| crystal | space group | case | functional | volume [Å³/atom] | measured |
|---|---|---|---|---|---|
| tetragonal Ir4RhAl5 | P4/m | - | PET-OMAD-S (machine-learned potential) | 13.3 | - |
| In3Se2 | C2/m | - | N12 | 26.8 | - |
| cubic TaIrSi | F-43m | -0.75% biaxial strain parallel to (001) | r2SCAN meta-GGA | 17.2 | unstrained TaIrSi (Pnma): volume = 14.64 Å³/atom (diffraction) |
| CaN6 | Fddd | - | r2SCAN meta-GGA | 13.2 | - |